Calculated properties

1. MgZnO2 in R3m: vdW-DF-cx mean atomic volume 12.2 A^3/atom
2. Ti4Co5Ni in P4/mmm, +1.6% uniaxial deformation along [100]: EAM (force field) mean atomic volume 13.5 A^3/atom
3. GeBi4Te7 in P-3m1: LDA formation enthalpy -0.20 eV per atom; vs experimental value: formation enthalpy = -231.7 kJ/mol (powder, 298 K, EMF of concentration cells)
4. BaSrFeBiSe6 in F-43m, 1.5 GPa: r2SCAN D(E) averaged from about 0.2 eV below to about 0.2 eV above EF 0.518 states/eV per atom, electron spin polarization in an energy window around EF 29.02 %, highest spin moment of any atom 3.202 μ_B
5. InBPAs in Pm: PBEsol mean atomic volume 18.8 A^3/atom
6. KLaSi4 in Pmmm, +3% biaxial strain in the (100) plane: r2SCAN D(E) averaged from about 0.2 eV below to about 0.2 eV above EF 0.354 states/eV per atom
7. AlIn3O6 in R3, (11-20) in-plane biaxial strain of -0.8%: PBE strain-induced change in total energy 1.438 meV/atom, average in-plane normal stress (+ tensile, − compressive) -2.163 GPa
8. Ga2NP in P3m1: PET-OMat-S (machine-learned potential) mean atomic volume 16.1 A^3/atom
9. marcasite-type osmium diphosphide: PBEsol mean atomic volume 14.6 A^3/atom; vs experimental value: volume = 14.45 Å³/atom (120 K, diffraction)
10. CdSiSe3 in Cm, 1.5 GPa: HSE06@PBE computed bandgap energy 0.99 eV
11. Cs5KFe2O5 in Cm: PBE+U cell parameter a 7.428 Å, unit-cell parameter b 12.51 Å, c-axis lattice parameter 7.403 Å, lattice parameter β (conventional cell) 97.20 deg
12. YNbO4 (yttrium niobate) in P2/c: PBEsol mean atomic volume 12.0 A^3/atom; vs experimental value: YNbO4 (C2/c): volume = 12.22 Å³/atom (diffraction)
13. YLuSe2F2 in R-3m, (0001) in-plane biaxial strain of -0.8%: PBEsol directional harmonic mean hole mass ⟨1/mh*⟩⁻¹ 0.401 mₑ, strain-induced change in total energy 1.409 meV/atom, average in-plane normal stress (+ tensile, − compressive) -1.361 GPa
14. Ge2BiSbTe5 in Cm, (010) in-plane biaxial strain of +3%: HSE06 computed min. direct gap 0.453 eV
15. W2MoN3 in P-6m2: SevenNet-l3i5 (machine-learned potential) (remark: without LO-TO splitting) top zone-centre optical mode 580 cm⁻¹
16. L12 NbZn3: SevenNet-l3i5 (machine-learned potential) longitudinal sound speed in the polycrystalline material 4.867 km/s, polycrystalline transverse sound velocity 2.322 km/s, Debye characteristic temperature from elastic data 312.5 K
17. InGaNAs in Pm, -0.5% biaxial strain in the (001) plane: PBE mean atomic volume 19.4 A^3/atom
18. Fe3Co8Pd in P2/m, (010) in-plane biaxial strain of -1%: PET-OMat-S (machine-learned potential) mean atomic volume 11.4 A^3/atom
19. AlP (aluminium phosphide) in P6_3/mmc: optB88-vdW mean atomic volume 25.8 A^3/atom
20. LuTaO4 in P2/c, +3% biaxial strain in the (001) plane: PET-OMAD-S (machine-learned potential) strain-induced change in total energy 12.53 meV/atom, average in-plane normal stress (+ tensile, − compressive) 4.604 GPa
21. 1T'-molybdenum ditelluride, (001) in-plane biaxial strain of -1.6%: PBE+D3(BJ) D(E) averaged from about 0.4 eV below to about 0.4 eV above EF 0.357 states/eV per atom, strain-induced change in total energy 6.032 meV/atom, average in-plane normal stress (+ tensile, − compressive) -2.316 GPa
22. MgZn5O6 in Cm, -3.6% biaxial strain in the (001) plane, other dimensions held: rigid-ion Morse (force field) strain-induced change in total energy 35.63 meV/atom, average in-plane normal stress (+ tensile, − compressive) -14.78 GPa
23. Mn3PtO in P-4m2, +0.8% uniaxial deformation along [110]: PBEsol stress along the uniaxial loading direction (positive for tension) 1.569 GPa
24. AgLuS2 in R-3m: PBEsol (remark: without LO-TO splitting) top zone-centre optical mode 281 cm⁻¹
25. InAuS3 in Cc: AM05 conduction-band effective mass 0.73 mₑ
26. TiOCl (titanium(III) oxychloride), two-dimensional (2D) nanosheet, biaxially strained in plane by -2.4%: PBEsol D(E) averaged from about 0.2 eV below to about 0.2 eV above EF 0.465 states/eV per atom, strain-induced change in total energy 13.09 meV/atom, mean normal membrane stress (tension positive) -3.931 N/m
27. GaBN2 in Pmm2: r²SCAN+rVV10 cell parameter a 2.776 Å, unit-cell parameter b 6.334 Å, c-axis lattice parameter 5.060 Å, volumetric mass density 4.053 g/cm3, average nearest-neighbor distance ⟨dNN⟩ 1.541 Å, shortest N–X distance (X in the first shell) 1.405 Å
28. KPdIn in F-43m, 1.5 GPa: LDA D(E) averaged from about 0.2 eV below to about 0.2 eV above EF 0.515 states/eV per atom
29. Ta3NbN4O4 in Cm, +3% biaxial strain in the (001) plane, other dimensions held: r2SCAN computed bandgap energy 2.31 eV
30. cotunnite-type SrH2 in Pnma, -2.4% biaxial strain in the (001) plane: PBE (remark: without LO-TO splitting) top zone-centre optical mode 1060 cm⁻¹
31. NiAg in R-3m, (11-20) in-plane biaxial strain of +1%: EAM (force field) mean atomic volume 14.7 A^3/atom
32. SnSe (tin(II) selenide), two-dimensional (2D) nanosheet: PBEsol IP 4.20 eV